ZnMoN2 (space group P63/mmc) | PBEsol | atomic volume: 10 Å³/atom
2H-ScCuO₂, -3% uniaxial deformation along [1-100] | SevenNet-0 (machine-learned potential) | atomic volume: 13 Å³/atom [measured: unstrained ScCuO2 (P63/mmc): volume = 12.74 Å³/atom (290 K, diffraction)]
Mn₂FeB₂ (space group Cmmm) | r2SCAN | atomic volume: 9 Å³/atom
MgCd₃S₄ (space group P3m1), +3% uniaxial deformation along [0001] | HSE06 | atomic volume: 25 Å³/atom
Ge2Bi2Te3Se3 (space group Cm) | r2SCAN+D3(BJ) | atomic volume: 31 Å³/atom
Ba₃Hf₂O₇ (space group I4/mmm), ε_biax = +1.5% in the (100) plane | r2SCAN | atomic volume: 16 Å³/atom
CsK₃H₄S₄ (space group R3m) | PBEsol | atomic volume: 25 Å³/atom
CsRbF2 (space group P4/mmm) | SCAN+rVV10 | atomic volume: 21 Å³/atom
Ga₃P₂As (space group Pmn2₁) | PET-OMAD-S (machine-learned potential) | atomic volume: 21 Å³/atom
Ba₃S₂Se (space group P-3m1) | PET-OMAD-S (machine-learned potential) | atomic volume: 33 Å³/atom
BaPdSi3 (space group I4mm) | mBEEF | atomic volume: 20 Å³/atom
Sr2CdMoO6 (space group I4/m) | r2SCAN+D3(BJ) | atomic volume: 13 Å³/atom
Ca3Sn2O7 (space group Cmmm) | PBEsol | atomic volume: 13 Å³/atom
Pt₆InAl (space group P4/mmm) | r2SCAN | atomic volume: 15 Å³/atom
SiGeO₄ (space group Cc), ε_biax = +1.6% in the (001) plane | PBEsol | atomic volume: 16 Å³/atom
bcc Ta, +1% uniaxial deformation along [001] | EAM (force field) | atomic volume: 18 Å³/atom [measured: unstrained Ta (Im-3m): volume = 18.06 Å³/atom (diffraction)]